Simulation summary

Os3Th4 in No. 220 was studied in r²SCAN, where its mean atomic volume equals 24.7 Å³/atom.
Within r²SCAN+U+rVV10, Sn2Cu7K2O12 in No. 12 is found to have a mean atomic volume of 14.1 Å³/atom.
VTi5Hf3 in No. 189 was studied in r²SCAN, where its mean atomic volume equals 18.9 Å³/atom.
SnBaO3 in No. 194 was studied in r²SCAN, where its mean atomic volume equals 14.4 Å³/atom. In the lab, SnBaO3 (Pm-3m) shows a volume of 13.87 Å³/atom (diffraction).
Within r²SCAN, CsLa5Ni12Ge12 in P2/c is found to have a mean atomic volume of 18.5 Å³/atom.
Al7Ga8Cu16LaTe32 in No. 81 was studied in HSEsol, where its mean atomic volume equals 27.2 Å³/atom.
Within r²SCAN, LiAlO2 in Fd-3m is found to have a mean atomic volume of 7.9 Å³/atom. In experiments on LiAlO2 (P41212), the volume is 10.43 Å³/atom (345 K, diffraction).
Cd6Na12Te11 in No. 8 was studied in r²SCAN+rVV10, where its mean atomic volume equals 31.0 Å³/atom.
Within r²SCAN, TiAl2Ge in I4/mmm is found to have a mean atomic volume of 15.5 Å³/atom.
Within r²SCAN+U+rVV10, α-CuN2O6 is found to have a mean atomic volume of 12.4 Å³/atom. Experiment gives it a volume of 12.92 Å³/atom (diffraction).
In12Tl2Mg5Si5As4P20 in No. 121 was studied in r²SCAN, where its mean atomic volume equals 24.2 Å³/atom.
Within r²SCAN0, Bi8Ag7CsF32 in No. 71 is found to have a mean atomic volume of 15.5 Å³/atom.
Within r²SCAN+U, Cs2NiW3O12 in R32 is found to have a mean atomic volume of 14.4 Å³/atom.
Within r²SCAN, PtZr8P4Se8 in R-3m is found to have a mean atomic volume of 21.4 Å³/atom.
Within GGA-PBEsol, BaNi2P4 in Cccm is found to have a mean atomic volume of 17.1 Å³/atom.
Co2GeO6 in P42/mnm was studied in r²SCAN, where its mean atomic volume equals 8.8 Å³/atom.
GaInTe2 in No. 62 was studied in r²SCAN+rVV10, where its mean atomic volume equals 32.9 Å³/atom.
Within r²SCAN, Mg5Sc2O8 in Immm is found to have a mean atomic volume of 10.4 Å³/atom.
Within r²SCAN, Ga2CuDy2O7 in No. 58 is found to have a mean atomic volume of 12.3 Å³/atom.
Within r²SCAN+rVV10, CaBe2P2 in P-3m1 is found to have a mean atomic volume of 15.9 Å³/atom.
NiPd3 in P4/nmm was studied in r²SCAN, where its mean atomic volume equals 13.9 Å³/atom.
Within r²SCAN, Pt4Zr3As4 in No. 215 is found to have a mean atomic volume of 20.8 Å³/atom.
ThLa22SrOTe47 in No. 1 was studied in r²SCAN, where its mean atomic volume equals 32.7 Å³/atom.
Cu2Pt19Ir3Si12 in No. 111 was studied in r²SCAN, where its mean atomic volume equals 15.1 Å³/atom.